{"formula": "SiBi4Te7", "sg": "P-3m1", "case": "Sb substituting for Bi (site 1 of 2), 1 in 16", "xc": "HSE06", "computed max. energy gap near EF [eV]": 0.906, "computed ε(lowest unoccupied) − ε(highest occupied) [eV]": 0.906}
{"formula": "LiScSi2O6", "sg": "C2/c", "xc": "LMBJ", "computed max. energy gap near EF [eV]": 6.501, "computed ε(lowest unoccupied) − ε(highest occupied) [eV]": 6.501}
{"formula": "K2NaCoN6O12", "sg": "Fm-3", "xc": "HSE06", "computed max. energy gap near EF [eV]": 4.434, "computed ε(lowest unoccupied) − ε(highest occupied) [eV]": 4.434}
{"formula": "Ga2Si2O7", "sg": "P21/c", "case": "Pb substituting for Ga, 1 in 8", "xc": "GW (G0W0 from HSE06)", "computed max. energy gap near EF [eV]": 2.641, "computed ε(lowest unoccupied) − ε(highest occupied) [eV]": 2.558}
{"formula": "BaSn2F5I", "sg": "Pmma", "case": "Cl substituting for F (site 3 of 3), 1 in 20", "xc": "HSE06", "computed max. energy gap near EF [eV]": 3.289, "computed ε(lowest unoccupied) − ε(highest occupied) [eV]": 3.289}
{"formula": "LaCN2F", "sg": "Cmcm", "xc": "HISS", "computed max. energy gap near EF [eV]": 4.542, "computed ε(lowest unoccupied) − ε(highest occupied) [eV]": 4.542}
{"formula": "mullite-type Bi2Al4O9", "case": "Ru incorporated on the Bi sublattice (RuBi), substituted fraction x = 1/4", "xc": "r²SCAN", "computed max. energy gap near EF [eV]": 0.714, "computed ε(lowest unoccupied) − ε(highest occupied) [eV]": 0.714}
{"formula": "scheelite-type CaMoO4", "sg": "I41/a", "case": "K substituting for Ca, 1 in 4", "xc": "HISS", "computed max. energy gap near EF [eV]": 4.585, "computed ε(lowest unoccupied) − ε(highest occupied) [eV]": 0.624, "net magnetic moment of the simulation cell (spin only) [μ_B]": 1, "maximum local spin moment [μ_B]": 0.257, "experiment": "undoped CaMoO4 (I41/a): band gap 4.76 eV (single crystal, optical absorption edge)"}